Calculated properties

At the HSE level, monoclinic CsAlTe2 (C2/c, no. 15) shows a V/N of 42.9 A^3/atom. At the r²SCAN level, orthorhombic Hf2TaO2N (Amm2, no. 38) shows a V/N of 12.1 A^3/atom. According to r2SCAN+rVV10, K2VSbSe2S3 (P21/m) has a V/N of 28.6 A^3/atom. At the r²SCAN level, BaReO4 (Cmcm) shows a V/N of 14.7 A^3/atom. According to r2SCAN+rVV10, triclinic Na2CuIn3Hf3S12 (P-1, no. 2) has a V/N of 21.7 A^3/atom. Experiment gives Al2O3 (Pna21) a volume of 9.03 Å³/atom (diffraction). At the r²SCAN level, orthorhombic alumina (Al2O3) (Pna21, no. 33) shows a V/N of 9.0 A^3/atom. According to GGA-PBEsol, trigonal K2Ag7Cd8 (P-3, no. 147) has a V/N of 25.9 A^3/atom. At the r2SCAN+rVV10 level, rhombohedral NdAgS2 (R-3m, no. 166) shows a V/N of 22.3 A^3/atom. When PtTe (R-3m) is measured, the volume is 22.65 Å³/atom (diffraction). At the r2SCAN+D4 level, rhombohedral PtTe (R-3m, no. 166) shows a V/N of 23.0 A^3/atom. At the r²SCAN level, MgZn5BeAl10GeO24 (Cm) shows a V/N of 9.3 A^3/atom. At the r²SCAN level, hexagonal CaMo4Ru45Os6 (P-6m2, no. 187) shows a V/N of 13.8 A^3/atom. According to r2SCAN+U, tetragonal chromium ferrite (Fe2CrO4) (P4122, no. 91) has a V/N of 10.8 A^3/atom. According to r2SCAN+rVV10, monoclinic Cd2Zn2(SH)S3Br (P21/m, no. 11) has a V/N of 22.1 A^3/atom. According to HSE, monoclinic KTlZrF8 (C2/c, no. 15) has a V/N of 13.2 A^3/atom. At the r²SCAN level, tetragonal Fe3Co3B2Te (P42/mcm, no. 132) shows a V/N of 11.8 A^3/atom. At the r²SCAN level, orthorhombic LuSbO3 (Pnma, no. 62) shows a V/N of 14.2 A^3/atom. At the r²SCAN level, rhombohedral YPaAs2 (R-3m, no. 166) shows a V/N of 24.7 A^3/atom. According to HSE, rhombohedral Mg5Zn2O7 (R-3m, no. 166) has a V/N of 9.4 A^3/atom. According to r²SCAN, triclinic Hf6Ge11 (P1, no. 1) has a V/N of 18.4 A^3/atom. According to r2SCAN+rVV10, monoclinic RbAsS6 (Pc, no. 7) has a V/N of 27.8 A^3/atom. In the lab, WSi2 (I4/mmm) shows a volume of 13.48 Å³/atom (diffraction). According to MS2, tetragonal tungsten disilicide (I4/mmm, no. 139) has a V/N of 13.3 A^3/atom. According to r2SCAN+rVV10, Cu8Ta2WS12 (I-42m) has a V/N of 20.3 A^3/atom. According to r2SCAN+rVV10, triclinic Zr3Ti3Mo4Te3Se7S10 (P1, no. 1) has a V/N of 22.7 A^3/atom. At the r²SCAN level, monoclinic LiMnPd14S16 (Cm, no. 8) shows a V/N of 17.5 A^3/atom.